r²SCAN predicts that N2 O1 Ta1 Y1 [No. 63] has a cell volume per atom of 11.9 Å3/atom. r²SCAN predicts that B1 N1 Ni2 Np1 [No. 63] has a cell volume per atom of 11.3 Å3/atom. r²SCAN gives Hf1 Te4 Ti4 [No. 87] a cell volume per atom of 22.1 Å3/atom. r²SCAN gives Sr3WN4 [Pbca] a cell volume per atom of 18.6 Å3/atom. r²SCAN predicts that Sc3 Si2 [No. 127] has a cell volume per atom of 19.4 Å3/atom. r2SCAN+rVV10 predicts that Ba1 Pt1 Ra1 [No. 216] has a cell volume per atom of 38.3 Å3/atom. r²SCAN gives B6 Mo1 W1 [No. 160] a cell volume per atom of 9.1 Å3/atom. r²SCAN gives MgSb2O6 [P42/mnm] a cell volume per atom of 11.2 Å3/atom. In experiments on it, the volume is 10.97 Å³/atom (diffraction). GGA-PBE gives K1 S2 Sc1 [No. 166] a cell volume per atom of 23.3 Å3/atom. In the lab, it shows a volume of 22.76 Å³/atom (292 K, diffraction). r2SCAN+rVV10 gives Ag1 Lu1 Te2 [No. 113] a cell volume per atom of 28.2 Å3/atom. r²SCAN predicts that Ir2ZnB2 [I4/mmm] has a cell volume per atom of 11.1 Å3/atom. Experimentally, it has a volume of 11.08 Å³/atom (diffraction). GGA-PBE predicts that LaIrAl [Pnma] has a cell volume per atom of 21.2 Å3/atom.